Calculated properties

Q: What does PBEsol give for nickel subsulfide (Ni3S2) [R32]?
A: The resistivity from phonons at 300 K (in the basal plane) is 15.68 μΩ cm, the resistivity from phonons at 300 K (along c) is 15.69 μΩ cm, the electron-phonon coupling constant λ is 0.141 and the electrons' mean free path at 300 K is 12.79 nm.

Task: estimate the PBEsol result for Ca3S2Se [P-3m1] (remark: without LO-TO splitting).
Answer: highest zone-center phonon 306 cm⁻¹

Q: What does r2SCAN give for AlSi [P21/m]?
A: The mean distance from the Al site to its 6 nearest neighbours is 2.664 Å.

Q: What does MACE-MPA-0 (machine-learned potential) give for Cu2SnGeP4 [I-4] (remark: without LO-TO splitting)?
A: The highest zone-center phonon is 282 cm⁻¹.

Task: estimate the SOGGA11 result for CaSiSeO6 [P312] (at the lattice parameters of CaGeSeO6).
Answer: mean electronic relative permittivity 3.317, long-wavelength refractive index (mean over directions) 1.821 and birefringence (extraordinary less ordinary index) -0.229

Task: estimate the PBEsol result for Rb2CrF4 [I4/mmm].
Answer: bulk modulus 42 GPa

When unstrained BN (zinc blende, F-43m) is measured, the highest zone-centre phonon is 1055 cm⁻¹ (UV Raman).
Q: What does SevenNet-l3i5 (machine-learned potential) give for BN [F-43m] (+0.75% shear strain between [110] and [001]) (remark: without LO-TO splitting)?
A: The highest zone-center phonon is 810 cm⁻¹.

Q: What does r2SCAN give for ordered Mg0.25Cd0.5Hg0.25S [I-42m] (under biaxial strain of -0.5% in the (001) plane) (remark: without LO-TO splitting)?
A: The highest zone-center phonon is 348 cm⁻¹.